Formula; Symmetry; Case; Method; Remark; Calculated band gap [eV]; experiment
K2PtCl6-type potassium hexahydridosilicate; -; -; B3LYP; -; 3.76; -
PtSn2; I4/mcm; -; HSE06; -; 0.00; -
In2SbGaAlAs5; Cm; +3% uniaxial strain along [001]; GLLB-SC; -; 0.60; -
Ti3Mo3C4N2; P4mm; -; HSE06; -; 0.00; -
Ba2PCl; R-3m; -; LDA; -; 0.85; -
calcium arsenide; P-3m1; -; LDA; -; 0.44; -
Sr2Nb2O7; C2/m; on the lattice of Ca2Nb2O7; rSCAN; -; 4.60; unstrained Sr2Nb2O7 (phase not stated): band gap 3.9 eV (indirect, with tail to 3.4 eV, photoelectrolysis quantum efficiency)
Rb2CuAuC4; Pmmm; -; HSE06; -; 3.07; -
WAl; P63/mmc; -; PBEsol; -; 0.00; -
Sc2CoAg; P4/mmm; at 6 GPa; r2SCAN+SOC; -; 0.00; -
Sc2GeTe4; C2/m; -; HSE06; -; 0.70; -
LaH2Br; R-3m; at 4.5 GPa; LDA; -; 2.11; -
MgGa4O7; C2/c; at 6 GPa; r2SCAN; -; 3.56; -
CdAlSbSe; R3m; -3% biaxial strain in the (0001) plane, other dimensions held; optB88-vdW; -; 0.50; -
Sn2Si3C4Ge; R3m; -; MS-PBEl; -; 0.00; -
TiMoCN; R-3m; -; HSE06; -; 0.00; -
Rb2AuBr3Cl; Amm2; -; PBEsol; -; 0.00; -
Si3Ge3N8; R-3m; -; WC; -; 2.61; -
LaNiO3; R-3c; -; optB88-vdW; -; 0.00; band gap 0 eV (a metal, no gap)
Hf2TiSnC4; P3m1; -; HSE06; doubtful: the k-points may have missed a band edge, or a crossing of bands; 1.75; -
NaGeSb; P63mc; +2% biaxial strain in the (0001) plane; HSE06; -; 0.25; -
Y3CuSnS7; P63; -; HSE06; -; 2.60; -
BaLa; P-6m2; on the lattice of BaSr; r2SCAN; -; 0.00; -
LaPtN; P42/mmc; -; BEEF-vdW; -; 0.00; -
MgZn3S4; P3m1; on the lattice of MgCd3S4; HSE06; -; 2.64; Zn0.75Mg0.25S (alloy, P63mc): band gap 3.95 eV (film, 300 K, optical transmission)
V2Fe; Cmcm; -; LDA; -; 0.00; -
Te4Sb3AsCl4; Cm; -; HLE17; -; 1.03; -
SrCaF2; R-3m; -; vdW-DF3-opt2; -; 0.00; -
ScGaAl2N4; P3m1; -1% uniaxial strain along [0001]; WC; -; 2.97; -
stannane; C2/c; at 1 GPa; HSE06+D3; -; 5.64; -
Ta2WSnTe8; P3m1; -; HSE06; -; 0.00; -
Ir3Ru; Imm2; -; HSEsol+SOC; -; 0.00; -